In the lab, unstrained ReB2 (P63/mmc) shows a volume of 9.08 Å³/atom (diffraction). With BEEF-vdW, we obtain for ReB2 (R-3m) ((10-10) in-plane biaxial strain of +0.8%) a volume of 9.1 Å³/atom.

With TM, we obtain for MoP4 (C2/c) a volume of 15.9 Å³/atom.

With HSE06 hybrid DFT, we obtain for ordered Ta0.5Nb2.5Co (I4/mmm) a volume of 15.9 Å³/atom.

With WC, we obtain for NaLaSe2 (R-3m) a volume of 28.0 Å³/atom.